ordered Ba0.75Sr0.25O in Pm-3m by GGA-PBE → atomic volume 21 Å3/atom
ScAl2N3 in P3m1, -1% (0001) biaxial strain by revTPSS → atomic volume 12 Å3/atom
ordered In0.75Ga0.25Se0.75S0.25 in P3m1, +3% (0001) biaxial strain by PET-OMat-S+D3(BJ) (machine-learned potential) → atomic volume 29 Å3/atom
alpha-titanium nitride bromide, -4.5% strain applied along the [001] axis by MACE-MPA-0+D3(BJ) (machine-learned potential) → atomic volume 17 Å3/atom [measured: unstrained TiNBr (Pmmn): volume = 18.26 Å³/atom (diffraction)]
SiC (silicon carbide) in P-6m2 by GGA-PBE → atomic volume 9 Å3/atom [measured: SiC (R3m): volume = 10.33 Å³/atom (diffraction)]
D019 trititanium aluminide by GGA-PBEsol → atomic volume 16 Å3/atom [measured: volume = 16.72 Å³/atom (300 K, diffraction)]
Ba2AlTaO6 (barium aluminum tantalate) in Fm-3m by GGA-PBE → atomic volume 13 Å3/atom
CoAg in R-3m by EAM (force field) → atomic volume 14 Å3/atom
RuGe in Pm-3m by CHGNet 0.3.0 (machine-learned potential) → atomic volume 14 Å3/atom
CdO (cadmium oxide) in P6_3/mmc by PBE+D3(BJ) → atomic volume 18 Å3/atom [measured: CdO (Fm-3m): volume = 12.94 Å³/atom (diffraction)]
ordered WS1.5Se0.5 in Cm, -0.5% strain applied along the [010] axis by GFN1-xTB (tight binding) → atomic volume 17 Å3/atom
BaTaO3 in P63/mmc by SevenNet-l3i5 (machine-learned potential) → atomic volume 15 Å3/atom
L10 FePd in P4/mmm, at 2.5 GPa by GGA-PBE → atomic volume 14 Å3/atom
orthorhombic platinum silicide in Pnma, -0.8% strain applied along the [001] axis by PET-OMAD-S (machine-learned potential) → atomic volume 15 Å3/atom [measured: unstrained PtSi (Pnma): volume = 14.79 Å³/atom (diffraction)]
Pb2TeS in P4/mmm by SCAN → atomic volume 31 Å3/atom
LuBa2Cu3O6 in P4/mmm, +2% biaxial strain in the (110) plane by r²SCAN → atomic volume 15 Å3/atom [measured: unstrained LuBa2Cu3O6 (P4/mmm): volume = 14.55 Å³/atom (diffraction)]
WMo2ReS8 in P3m1, +2.25% biaxial strain in the (0001) plane by PBE+D3(BJ) → atomic volume 18 Å3/atom
murashkoite (iron monophosphide) by GGA-PBEsol → atomic volume 11 Å3/atom [measured: volume = 11.80 Å³/atom (diffraction)]
CdHgZnTe3 in Imm2, +1.5% (001) biaxial strain by r²SCAN → atomic volume 33 Å3/atom
ordered Ge0.5Sn0.5TaC in P3m1, +0.5% (0001) biaxial strain by GGA-PBE → atomic volume 18 Å3/atom
Ba2PbSn3O9 in P4/mmm, +1% strain applied along the [100] axis by r²SCAN → atomic volume 14 Å3/atom
SiO2 (silica) in Ima2, 4 GPa by GGA-PBEsol → atomic volume 16 Å3/atom [measured: SiO2 (P3221) at ambient pressure: volume = 12.57 Å³/atom (diffraction)]
MoSSe in P6_3mc by PBE+D3(BJ) → atomic volume 18 Å3/atom
HfMoN2 in P-6m2, -1% (0001) biaxial strain by PET-MAD-S 1.6 (machine-learned potential) → atomic volume 10 Å3/atom
YAl2N3 in Immm by MACE-MPA-0 (machine-learned potential) → atomic volume 11 Å3/atom
VSe2 (vanadium diselenide) in P-3m1 by LDA (remark: not the ground state) → atomic volume 18 Å3/atom
Ni3ISn2N in R3m, -1.5% strain applied along the [1-100] axis by GGA-PBEsol → atomic volume 17 Å3/atom
ordered Ge0.5Si0.5O2 in Imm2, 7.5 GPa by r²SCAN → atomic volume 16 Å3/atom
W2MoN3 in P-6m2 by r²SCAN → atomic volume 10 Å3/atom
ordered Mg0.5Zn0.5Se in R3m by MACE-MPA-0 (machine-learned potential) → atomic volume 25 Å3/atom
NbWSi4 in F222 by GGA-PBEsol → atomic volume 14 Å3/atom
ordered Ta1.5Nb0.5C in P2/m by GGA-PBEsol → atomic volume 14 Å3/atom